DFT results

Task: estimate the DFT-LDA result for tetragonal Hf2TaCN2 (I4/mmm) (remark: doubtful: it includes the strain energy of another functional's geometry).
Answer: enthalpy of formation -1.65 eV per atom

Experiment gives CuGaS2 (I-42d) a band gap of 2.43 eV (chalcopyrite, direct).
Task: estimate the HSE06 hybrid DFT result for chalcopyrite CuGaS2 (I-42d).
Answer: calculated E_gap 2.15 eV

Task: estimate the r²SCAN-L result for triclinic Au2InScSe3S (P1) (remark: doubtful).
Answer: hole conductivity effective mass (directional harmonic mean) 0.916 mₑ

Task: estimate the DFT (PBEsol) result for rhombohedral ordered In0.25Ga0.75Sb (R3m).
Answer: enthalpy of formation -0.09 eV per atom

Q: What does optB88-vdW give for monoclinic PSeCl (P21/m)?
A: The calculated direct gap Eg,dir is 0.584 eV.

Measurements on Co4N (Pm-3m) find an ordered moment of 1.43 μB (film, for Co, 300 K, XMCD).
Task: estimate the vdW-DF-cx result for Co4N (Pm-3m).
Answer: N(E) within ~0.2 eV of EF 1.390 states/eV per atom, spin polarisation near the Fermi level -78.48 % and largest atomic spin magnetic moment 1.864 Bohr magnetons

Q: What does r²SCAN+rVV10 give for SrYZn2Ga2 (P-3m1)?
A: The N(E) within ~0.2 eV of EF is 0.366 states/eV per atom.

Q: What does PET-OMAD-S (machine-learned potential) give for tetragonal Sc2ZnAl (P4/mmm)?
A: The Hill-averaged shear modulus GH is 45.11 GPa, the Young's modulus (Voigt–Reuss–Hill average) is 112.7 GPa, the elastic tensor component C11 is 102.9 GPa, the elastic tensor component C12 is 58.91 GPa, the elastic tensor component C13 is 63.08 GPa and the elastic tensor component C33 is 98.44 GPa.

Experiment gives CaMn2P2 (P-3m1) an ordered moment of 4.2 μB (for Mn, give or take 0.5, at a low temperature, by neutron diffraction, on a single crystal).
Q: What does TASK give for tetragonal CaMn2P2 (I4/mmm)?
A: The N(E) within ~0.4 eV of EF is 0.570 states/eV per atom, the spin polarisation near the Fermi level is -6.18 % and the largest atomic spin magnetic moment is 2.916 Bohr magnetons.

Q: What does r2SCAN meta-GGA give for tetragonal Au3PtGa4 (P4/mmm)?
A: The enthalpy of formation is -0.12 eV per atom.

Q: What does vdW-DF2 give for triclinic Ag4Pb2S2Te3Se (P1)?
A: The enthalpy of formation is -0.15 eV per atom.

Task: estimate the HSE06 hybrid DFT result for MoSi2 (P4/mmm).
Answer: softest optical mode frequency at q = 0 (negative if unstable) 184.1 cm-1

Q: What does SOGGA11 give for monoclinic Cs3KAu2P2 (Pm) (remark: doubtful)?
A: The direction-averaged optical dielectric constant is 6.389 and the direction-averaged n(0) is 2.528.

Q: What does HSE06 hybrid DFT give for Cu2SiS3 (Cmc21) (-3% biaxial strain in the (001) plane, other dimensions held)?
A: The softest optical mode frequency at q = 0 (negative if unstable) is 66.76 cm-1.

Task: estimate the HSE06 hybrid DFT result for Y3PdIn2Al3 (P-62m).
Answer: N(E) within ~0.2 eV of EF 0.243 states/eV per atom

Q: What does r2SCAN meta-GGA give for monoclinic GeSi3C3Sn (Cm) (+0.5% equibiaxial strain in (010))?
A: The volume per atom is 14.0 A^3/atom.